Calculated properties

With r²SCAN, we obtain for a (112̄0)-oriented slab of PtNiO₂ (about 7 Å thick (on the ordered crystal's own axes), with Hg for the outermost Ni) a computed band gap of 0.00 eV.
With PBEsol, we obtain for the (112̄0) surface plane of Y₄SeS₂ in R3̄m, No. 166 (9.6 Å film) a work function of 2.88 eV.
With HSE06, we obtain for TmPtP in P6̄m2, No. 187 a density of states within about 0.2 eV of the Fermi level of 1.238 states/eV per atom, a spin polarisation near the Fermi level of -79.26 % and a largest spin moment on one atom of 1.381 μB.
With MGGAC, we obtain for the (110) surface plane of Ga₂PBi in I4̄2d, No. 122 (8.3 Å film) an ionization energy of 5.11 eV.
With r²SCAN, we obtain for a Pd atom occupying a Ti lattice site (PdTi) in ordered Hf₀.₅Ti₀.₅O₂ in Pnc2, No. 30 (1 in 4) a substitution energy of 9.13 eV.
With r²SCAN, we obtain for In2ScAg2Pd in I4/mmm a formation energy of -0.34 eV/atom.
Calculations on a neutral Zn vacancy in MgTi2Pd4Zn in R-3m (32-atom cell) with r²SCAN+SOC yield a density of states within about 0.4 eV of the Fermi level of 0.801 states/eV per atom.
Calculations on NiAuSn2 in Pmmn with r²SCAN+rVV10 yield a formation energy of -0.14 eV/atom.
With r²SCAN+D3(BJ), we obtain for a 2D sheet of In₈Te₃Se₃S₂ (remark: doubtful) an ionization energy of 5.97 eV.
With r²SCAN, we obtain for Pd substituting for Sn in Sr2SnO4 in P42/ncm (1 in 4) a lattice constant a of 5.717 Å, a lattice constant c of 12.52 Å, a mean distance from the doped site to its 6 nearest neighbours of 2.013 Å and a change in volume per atom of -1.818 %.
Calculations on BaCaZnN₂ in I4mm, No. 107 with PBEsol (remark: doubtful) yield a hole mass (harmonic mean over directions) of 0.866 m_e.
Calculations on a F atom occupying a B lattice site (FB) in AlB2-type molybdenum diboride (1 in 16) with r²SCAN yield a density of states within about 0.4 eV of the Fermi level of 0.427 states/eV per atom.
With PBEsol, we obtain for Ni4Co8PdPt3 in P3m1 a density of states within about 0.4 eV of the Fermi level of 1.064 states/eV per atom, a spin polarisation near the Fermi level of -57.40 %, a shear modulus (Hill average) of 106.5 GPa, a Young's modulus (Hill average) of 278.1 GPa, an elastic constant C11 of 412.6 GPa and an elastic constant C12 of 169.2 GPa.
Calculations on sodium permanganate in P2₁/c, No. 14 with HSE06 yield a lattice constant a of 6.049 Å, a lattice constant b of 8.616 Å, a lattice constant c of 8.802 Å and a β of the conventional cell of 126.9 °. In experiments on it, a = 5.73 Å (single crystal, single-crystal X-ray diffraction, on the paper's own axes).
Calculations on a S atom occupying a Te lattice site (STe) in Sc₆CrTe₂ in P6̄2m, No. 189 (1 in 6) with r²SCAN yield a density of states within about 0.4 eV of the Fermi level of 0.733 states/eV per atom.
With TASK, we obtain for a neutral K vacancy in KAgSe in P4/nmm (24-atom cell) a computed widest gap near the Fermi level of 2.225 eV and a computed gap between filled and empty levels of 0.000 eV.